Simulation summary

Formula & Space group & System & Functional & Remark & Result & experiment \\
\hline
Sc2Cu9Ga & P4/mmm & - & PBEsol & - & ΔEf -0.1 eV/atom & - \\
tetragonal TeO2Cl2 & P4/mmm & - & HSE06+D3(BJ) & - & computed minimum vertical band gap 1.688 eV & - \\
monoclinic In3Al2NSb4 & C2 & - & HSE06 & - & computed band gap 0.2 eV & - \\
tetragonal Ba2OTe & P4/nmm & ε_biax = -3% in the (001) plane, all other strains zero & MACE-MPA-0+D3(BJ) (machine-learned potential) & - & energy relative to the unstrained structure 20.06 meV per atom; average of the two in-plane principal stresses (tension taken as positive) -3.559 GPa & - \\
tetragonal Na2CdSiSe4 & I-42m & - & MGGAC & - & median optical excitation energy 7.046 eV & - \\
monoclinic C6H4N2O & P21/c & - & rVV10 & - & atomic volume 10 A^3/atom & volume = 10.66 Å³/atom (295 K, diffraction) \\
beta-Y2NCl3 & C2/m & +2.4% uniaxial strain along [010], other dimensions held & PBEsol & - & electron band mass 1.41 m_e & - \\
zeta-MnZn13 & - & - & HSE06 & - & computed band gap 0.0 eV & - \\
rhombohedral IrS2 (iridium(IV) sulfide) & R-3m & - & rev-vdW-DF2 & - & computed band gap 0.0 eV & IrS2 (Pnma): optical gap = 0.9 eV (300 K, direct) \\
trigonal VPt2S2Se4 & P3m1 & FM & r2SCAN+D3(BJ) & - & ΔEf -0.6 eV/atom & - \\
hexagonal UPdSb & P63/mmc & - & PBEsol & doubtful: this method may have relaxed the cell to another structure than the given one & D(E) averaged from about 0.2 eV below to about 0.2 eV above EF 1.324 states/eV per atom & - \\
tetragonal Ru2NiSn & P4/mmm & - & r²SCAN & without LO-TO splitting & top zone-centre optical mode 272 cm^-1 & - \\
rhombohedral LuScO3 (lutetium scandate) & R3c & - & TASK & - & computed band gap 5.8 eV & - \\
orthorhombic Li3NbS2Se2 & Cmm2 & ε_biax = +1.6% in the (100) plane, all other strains zero & r²SCAN & - & computed minimum vertical band gap 3.075 eV & - \\
monoclinic Ga2SnGeO7 & Cm & - & mBJ & doubtful & orientationally averaged effective hole mass (harmonic average) 3.528 m_e & - \\
orthorhombic In2SnGeGa2S6 & Amm2 & - & r²SCAN & - & atomic volume 21 A^3/atom & - \\
rhombohedral YNi4InAl2 & R-3m & - & PBEsol & - & bulk modulus B0 95 GPa & - \\
trigonal Cd2Mg2SeTe3 & P3m1 & - & PBEsol & - & ΔEf -0.7 eV/atom & - \\
α-lead(IV) oxide & Pbcn & ε_[001] = +0.8%, uniaxial & optPBE-vdW & - & atomic volume 15 A^3/atom & unstrained PbO2 (Pbcn): volume = 13.49 Å³/atom (diffraction) \\
trigonal Hf2MoSiC4 & P3m1 & 20% unlike-species pairs, P3m1 ordering & PBEsol+DMFT & - & largest local d moment surviving at long times in the paramagnet 0.169 μ_B; highest instantaneous on-site magnetic moment of the d electrons 1.748 μ_B; quasiparticle mass enhancement 1/Z 1.070 & - \\
Cd4HgS4Te & Cm & +1.6% biaxial strain in the (001) plane, other dimensions held & HSE06 & - & computed band gap 1.0 eV & - \\
orthorhombic Ti2TaCu3 & Cmmm & - & r²SCAN & - & atomic volume 14 A^3/atom & - \\
fcc titanium & - & - & LDA & - & atomic volume 16 A^3/atom & Ti (P63/mmc): volume = 17.66 Å³/atom (diffraction) \\
trigonal NbMo2Se2Te4 & P3m1 & - & rVV10 & - & D(E) averaged from about 0.2 eV below to about 0.2 eV above EF 0.572 states/eV per atom & - \\
WInOI4 & C2/m & - & r2SCAN+rVV10 & - & calculated density 6.415 g/cc; mean distance to the closest neighbouring atom 2.594 Å; unit cell dimension a 14.24 Å; b-axis length 3.823 Å; unit-cell edge length c 8.194 Å; lattice angle β of the conventional cell 107.4 ° & - \\
SiS2 & P-3m1 & on the lattice of SiSe2 & HSE06+D3(BJ) & - & computed band gap 2.0 eV & - \\
TaCo3 & P63/mmc & - & SCAN & doubtful: it includes the strain energy of another functional's geometry & ΔEf -0.1 eV/atom & - \\
monoclinic Zn2CrO4 & C2/c & at the lattice parameters of Zn2WO4 & r²SCAN & - & magnetic moment per atom 0.3 Bohr magnetons per atom & - \\
hexagonal Mg4Pt2GaPb & P-6m2 & - & mBEEF & - & ΔEf -0.6 eV/atom & - \\
wurtzite-stannite copper cadmium germanium sulfide & Pmn21 & - & PBEsol & - & orientationally averaged effective hole mass (harmonic average) 0.319 m_e & - \\
tetragonal Cs2Eu2AsSb & P4mm & - & r²SCAN & - & magnetic moment per atom 2.3 Bohr magnetons per atom & - \\
YAgSe2 & R-3m & on the lattice of ScAgSe2 & LAK & - & orientationally averaged effective hole mass (harmonic average) 0.341 m_e & - \\